r2SCAN+rVV10 run on Ni4SiSe in I4/mmm, no. 139 finished: average volume per atom = 12.7 Å³ per atom
DFT-r2SCAN run on Ba5Rh5Ga in Amm2, no. 38 finished: average volume per atom = 28.9 Å³ per atom
r2SCAN+rVV10 run on NaPbAsTe3 in Cm, no. 8 finished: average volume per atom = 30.8 Å³ per atom
DFT-r2SCAN run on LuTl3 in I4/mmm finished: average volume per atom = 26.2 Å³ per atom [expt.: LuTl3 (Pm-3m): volume 25.18 Å³/atom (diffraction)]
r2SCAN+U run on MnFeCrTcO6 in R3, no. 146 finished: average volume per atom = 10.5 Å³ per atom
r2SCAN+rVV10 run on NiTa4Te4 in P4/m, no. 83 finished: average volume per atom = 28.9 Å³ per atom
DFT-r2SCAN run on YFeGa4 in Pmma, no. 51 finished: average volume per atom = 17.0 Å³ per atom
r2SCAN+rVV10 run on IrSb2 in P21/c, no. 14 finished: average volume per atom = 22.1 Å³ per atom
r2SCANh run on Si2SeS3 in C2, no. 5 finished: average volume per atom = 23.3 Å³ per atom
r2SCAN+rVV10 run on Ag2HgSnSe4 in I-4, no. 82 finished: average volume per atom = 27.7 Å³ per atom [expt.: Ag2HgSnSe4 (Pmn21): volume 27.13 Å³/atom (diffraction)]
r2SCAN+U run on Fe2VO5 in Cc, no. 9 finished: average volume per atom = 10.3 Å³ per atom
DFT-PBE run on Na2TaSbO6 in Fm-3m, no. 225 finished: average volume per atom = 12.4 Å³ per atom
r2SCAN+rVV10 run on Rb2Ti(BO3)2 in R-3m, no spin finished: average volume per atom = 12.6 Å³ per atom
DFT-r2SCAN run on InAsF6 in R-3m, no. 166 finished: average volume per atom = 15.5 Å³ per atom
DFT-r2SCAN run on CaMnFeGe2 in I-4m2, no. 119 finished: average volume per atom = 18.0 Å³ per atom
r2SCAN+U+rVV10 run on Cs2VI2Cl3 in Cmmm, no. 65 finished: average volume per atom = 35.4 Å³ per atom
DFT-r2SCAN run on Al2SiCN2 in Cmc21, no. 36 finished: average volume per atom = 10.4 Å³ per atom
DFT-r2SCAN run on Li2CoZrO4 in I-4m2 finished: average volume per atom = 9.6 Å³ per atom
r2SCAN+U run on MnZrV2O8 in P2, no. 3 finished: average volume per atom = 10.5 Å³ per atom
DFT-r2SCAN run on BaZrSiO5 in C2/c finished: average volume per atom = 14.4 Å³ per atom
r2SCAN+rVV10 run on BiRhBr in P21/c, no. 14 finished: average volume per atom = 23.4 Å³ per atom
DFT-r2SCAN run on SrGd2TlN in P4/mmm finished: average volume per atom = 24.8 Å³ per atom
DFT-r2SCAN run on MnAuF6 in I4/mmm, no. 139 finished: average volume per atom = 16.6 Å³ per atom
DFT-PBE run on SrSiB2O6 in C2/c, no. 15 finished: average volume per atom = 8.9 Å³ per atom